## rhombohedral PbSnZn₂Te₄ (lead tin zinc telluride) (space group R3m)
DFT (LDA) results
volume: 26.9 Å³ per atom

## hexagonal NiSe
DFT (LDA) results
volume: 14.3 Å³ per atom
expt.: volume = 15.55 Å³/atom (diffraction)

## PbSn4Te5 (space group I4/m)
PET-OMat-S (machine-learned potential) results
volume: 33.4 Å³ per atom

## orthorhombic C₂H₂N₂O (space group Pnma)
rVV10 results
remark: doubtful: it relaxed to a cell whose proportions differ from the given one's by over 8%
volume: 10.7 Å³ per atom